Computed values

compound	space group	system	method	remark	result	experimental value
Li2Co3F8 (lithium cobalt fluoride)	R-3m, rhombohedral	-	rev-vdW-DF2	-	density 3.796 g/cm³; mean distance to the nearest neighbour 2.004 Å; lattice constant a 5.904 Å; lattice constant c 14.90 Å; mean distance from the Co site to its 6 nearest neighbours 2.036 Å	-
Si4C3Ge	Cm, monoclinic	+1% uniaxial strain along [001]	GGA-PBEsol	-	longest distance from Si to its first shell of neighbours 2.028 Å; mean transverse strain -0.277 %	-
MgZnO2	Pm	+2% biaxial strain in the (010) plane	GGA-PBE	-	theoretical smallest direct gap 1.658 eV	MgZnO2 (alloy, P63mc): band gap 4.5 eV (film)
ordered PbS0.2Se0.8	R-3m, rhombohedral	-	GGA-PBE	doubtful	mean electron mass 0.13 electron masses	-
TiCoGe (titanium cobalt germanide)	P-62m, hexagonal	-	GGA-PBEsol	-	lattice constant a 6.086 Å; lattice constant c 3.720 Å; density 7.491 g/cm³; mean distance to the nearest neighbour 2.438 Å	a = 6.222, c = 3.728 Å (Fe2P type)
NbWSe4	C2/m	-	r²SCAN	doubtful	density of states within about 0.4 eV of the Fermi level 0.427 states/eV per atom	-
intermetallic Na3In	Fm-3m, cubic	-	WC	-	density of states within about 0.2 eV of the Fermi level 0.579 states/eV per atom; mean Fermi velocity 6.273 10⁵ m/s	-
SnSi2 (tin silicide)	P3m1, trigonal	-	GGA-PBEsol	-	elastic constant C44 38.13 GPa	-
HgTe (mercury telluride)	P63mc, hexagonal	-	GGA-PBEsol	without LO-TO splitting	top optical phonon 136 cm⁻¹	HgTe (zinc blende, F-43m): highest zone-centre phonon 116 cm⁻¹ (film, 1.5 K, resonant Raman scattering)
Ca2VNbO6 (calcium vanadium niobium oxide)	P4/mmm, tetragonal	-	CHGNet 0.3.0 (machine-learned potential)	without LO-TO splitting	top optical phonon 589 cm⁻¹	-
CoCu2	Fm-3m	-	SCAN	-	net moment 0.68 μB per atom	-
intermetallic LuVCd	I4mm, tetragonal	on the lattice of ScVCd	AM05	-	density of states within about 0.2 eV of the Fermi level 0.672 states/eV per atom; mean Fermi velocity 3.426 10⁵ m/s	-